DFT results

1. Ra2ScGaO5 (radium scandium gallium oxide) (Cmcm): r²SCAN D_calc 7.46 g/cc, decomposition energy (negative if stable) -32 meV atom⁻¹, E_coh 5.62 eV per atom
2. strontium magnesium niobate (Sr3MgNb2O9) (P-3c1): r²SCAN D_calc 5.34 g/cc, decomposition energy (negative if stable) -46 meV atom⁻¹, E_coh 6.25 eV per atom [lab value: Sr3MgNb2O9 (perovskite): density = 5.378 g/cm³ (theoretical density from lattice constants)]
3. KNaSiF6 (F-43m): an estimate of Eu²⁺'s light (r²SCAN+U ΔSCF and a learned potential's force constants) estimated energy difference between the Eu(II) absorption and emission maxima 0.17 eV, estimated Eu²⁺ emission bandwidth at 300 K 167 meV
4. Tl3SbTeSe2 (P212121): HSE06+D3 V/N 29.8 Å^3/atom
5. LiSbClF5 (P1): HSE theoretical E_g (direct) 5.26 eV
6. PrNiH3 (praseodymium nickel hydride) (Cmcm), (010) facet: r²SCAN surface formation energy 0.72 J m-2
7. SiO2 chabazite containing 9 –S– linkages: our DFT code (PBE-D3) index of refraction (n) 1.593, ε_static 3.97, D_calc 1.72 g/cc
8. Hf2GeO6 (I41/a): r²SCAN enthalpy of formation -3.13 eV per atom
9. crystal of BP grown under hydrogen at 10^0 bar, anion share 0.5 and a temperature of 1100 °C, with beryllium doping of 10^19.6 per cm³: VASP (PBEsol with hybrid band edges) (remark: in holes, at the solubility limit) log10 of the doping limit in cm⁻³ 18.64
10. Li2MgS2 (lithium magnesium sulfide) (P-3m1): HSE theoretical E_g (direct) 4.74 eV
11. Mg-Pt-Zn compound Mg2PtZn (Fm-3m): r²SCAN net magnetization 0.00 μ_B/atom
12. scheelite strontium tungstate: r²SCAN net magnetization 0.00 μ_B/atom
13. AcO (Fm-3m), (100) surface: GGA-PBE surface formation energy 0.59 J m-2
14. L12 TaCo3 (Pm-3m), (100) surface, no spin: GGA-PBE surface formation energy 3.08 J m-2
15. NaMgSb (sodium magnesium antimonide) (P4/nmm): r²SCAN+rVV10 V/N 27.1 Å^3/atom [lab value: volume = 27.57 Å³/atom (diffraction)]
16. Rh5VTe2S2 (P4mm): r²SCAN+rVV10 enthalpy of formation -0.34 eV per atom
17. GaTeCl (Pnnm): r²SCAN+rVV10 enthalpy of formation -0.88 eV per atom
18. 10^20.6 cm⁻³ Nb-doped WS2 from growth at 900 °C and anion share 0.4: VASP (PBEsol) log10 of the p-type carrier density in 1/cm³ 20.60, E_A − E_V 0.110 eV, log₁₀ of the solute saturation concentration in cm⁻³ 20.56, dopant supersaturation 0.0282 eV
19. Nb3B2 (niobium boride) (P4/mbm): GGA-PBE V/N 12.8 Å^3/atom
20. Rb2Yb5Si12 (P-4m2): r²SCAN+rVV10 D_calc 5.17 g/cc, decomposition energy (negative if stable) 41 meV atom⁻¹, E_coh 4.17 eV per atom, DOS at the Fermi level 0.37 per eV per atom
21. CsGdTe4 (cesium gadolinium telluride) (P4/nbm): r²SCAN+rVV10 net magnetization 0.00 μ_B/atom
22. crystal of CuI with zinc doping of 10^15 per cm³, thermally annealed at 200 °C following 225 °C growth at anion share 0.85 under hydrogen at 10^−3 bar: VASP (PBEsol with hybrid band edges) (remark: hydrogen from H2 or its compound with the anion, whichever gives it the lower chemical potential) log10 of the p-type carrier density in 1/cm³ 18.88, common logarithm of the compensating charge per cubic centimetre 16.66
23. Si-Ge defect in GaN: VASP (PBE+U) trap energy measured from the top of the valence band 1.006 eV, T_peak (DLTS) 611 K, E_em 2.00 eV, radiative C_n 1.86 10⁻¹³ cm³/s
24. AlIn3As4 deformed to +1.35% strain: HSE with spin-orbit coupling, exact exchange interpolated by composition min(E_X, E_L) − E_Γ 0.827 eV
25. Y2WO6 (P-421m): r²SCAN net magnetization 0.00 μ_B/atom
26. AgS (Fm-3m): r²SCAN net magnetization 0.00 μ_B/atom
27. delafossite cuprous aluminate (R-3m), (0001) facet: HSE06, with the vacuum from r²SCAN E_vac − E_VBM (HSE06) 3.70 eV, EA (HSE06) 0.23 eV
28. Pb7Ge2Te10 (R-3m): r²SCAN net magnetization 0.00 μ_B/atom
29. Si: silicon with 2 Si removed, in charge state +1, structure 5427f2: r²SCAN energy change from the start -1.61 eV
30. alpha-lithium aluminum oxide (R-3m), (10-17) facet: r²SCAN surface formation energy 1.25 J m-2
31. CsTaNbS4 (cesium tantalum niobium sulfide) (Pmm2): r²SCAN net magnetization 0.00 μ_B/atom
32. NV⁻ defect with C(side) in 3C-SiC strained by (+0.5, +0.5, 0)%: VASP (PBE) zero-field splitting D 1480 MHz, rhombic ZFS parameter 528 MHz, isotropic hyperfine coupling of ¹³C at C1 41.7 MHz